Calculated properties

With PET-MAD-S 1.6 (machine-learned potential), we obtain for Ta2WMo3 (#38) a heat of formation of -0.06 eV/atom.
With GGA-PBE, we obtain for AuCuIn (Cmcm) a density of electronic states g(E) within roughly 0.2 eV on either side of the Fermi level of 0.278 states/eV per atom.
Calculations on the (010) facet of InGaAlAs3 (#44) (8.2 Å thick) with PBE0@PBE yield a calculated E_gap of 2.36 eV.
With r2SCAN+rVV10, we obtain for the (001) facet of PbGeO3 (lead metagermanate) (#12) (20.1 Å thick) a calculated E_gap of 1.50 eV. When PbGeO3 (phase not stated) is measured, the optical gap is 3.94 eV (powder, nanostructure, flower-like microstructures of nanorods 100-300 nm wide, optical absorption edge).
With GGA-PBEsol, we obtain for Ge3Sn2SiN8 (#166) a calculated E_gap of 1.63 eV.
Calculations on Zn3MoN4 (Pmn21) with PBEsol+U yield a directionally averaged hole effective mass (harmonic mean) of 1.509 m0.
Calculations on a neutral Ge-site vacancy (site 7 of 7) in Ge7Si3 (#8) (periodic cell with 30 atoms) with GGA-PBE yield a calculated ε(lowest unoccupied) − ε(highest occupied) of 0.000 eV.
With HSE06@PBE, we obtain for the (110) facet of zinc-blende cadmium selenide (#216) (8.8 Å thick) an electron affinity of 4.23 eV. As measured, CdSe (wurtzite, P63mc) has an electron affinity of 4.95 eV (300 K).
With rev-vdW-DF2, we obtain for orthorhombic antimony triselenide (#62) a volume of 27.4 Å^3/atom. In the lab, it shows a volume of 26.92 Å³/atom (diffraction).
Calculations on CoAg (#187) with GGA-PBE yield a lattice parameter a of 2.714 Å, a c of 4.585 Å, a crystal density of 9.468 g/cc, an average distance from each atom to its closest neighbor of 2.714 Å and a shortest nearest-neighbor distance of 2.714 Å.
Calculations on lanarkite (Pb2SO5) with GGA-PBE yield an average distance d_avg from Pb to the 3 nearest atoms of 2.416 Å.
With GGA-PBE, we obtain for the (110) facet of L21 Ru2FeSi (4.2 Å thick) a surface energy γ of 2.23 J/m^2.
With PET-OMat-S (machine-learned potential), we obtain for an In substitutional on Ge (site 2 of 2) in Ge2Sb2Te5 (GST) (#8) (substitution level 1/8) a substitution energy of -0.34 eV.
Calculations on Co4Ti3Al (#229) with GGA-PBEsol yield a density of electronic states g(E) within roughly 0.4 eV on either side of the Fermi level of 0.889 states/eV per atom, a spin polarization near the Fermi level of 20.41 % and a largest single-site spin moment (m_max) of 0.522 μ_B.
With GGA-PBEsol, we obtain for a neutral Mn antisite on the Te site in Mn3SeTe2 (#164) (24-atom supercell, elemental reference states) (remark: doubtful) a ΔE_f of 2.13 eV.
With PET-MAD-S 1.6 (machine-learned potential), we obtain for the (010) facet of Ta3B4 (#71) (6.5 Å thick) a surface energy γ of 3.86 J/m^2.
With DFT-LDA, we obtain for the (001) surface of RuO2 (P42/mnm) (4.6 Å film) an electron work function of 4.83 eV. Measurements on RuO2 (P42/mnm) find a work function of 5 eV (approximate, electrode).
Calculations on a neutral Ge-site vacancy in Ge3Si3N8 (#174) (28-atom supercell, elemental reference states) with GGA-PBEsol yield a ΔE_f of 9.47 eV.
Calculations on the (010) facet of ScMnNi2P2 (#26) (20.6 Å thick) with GGA-PBEsol yield a calculated E_gap of 0.00 eV.
Calculations on a two-dimensional crystal of FeSe (iron(II) selenide) (#129) (1 monolayer) with DFT-LDA (remark: doubtful) yield a density of electronic states g(E) within roughly 0.2 eV on either side of the Fermi level of 0.715 states/eV per atom.
Calculations on Sn2Si5Ge (#156) with GFN1-xTB (tight binding) yield a bulk modulus B of 67 GPa.
With GGA-PBE, we obtain for the (010) facet of orthorhombic magnesium germanium nitride (#33) (16.6 Å thick) an IP of 5.48 eV.
With GGA-PBE, we obtain for W3MoTe7Se (#6) a density of electronic states g(E) within roughly 0.4 eV on either side of the Fermi level of 0.308 states/eV per atom.
Calculations on Co10AgPd3 (#6) with GGA-PBE yield an average distance d_avg from Pd to the 12 nearest atoms of 2.656 Å and an average distance d_avg from Ag to the 12 nearest atoms of 2.684 Å.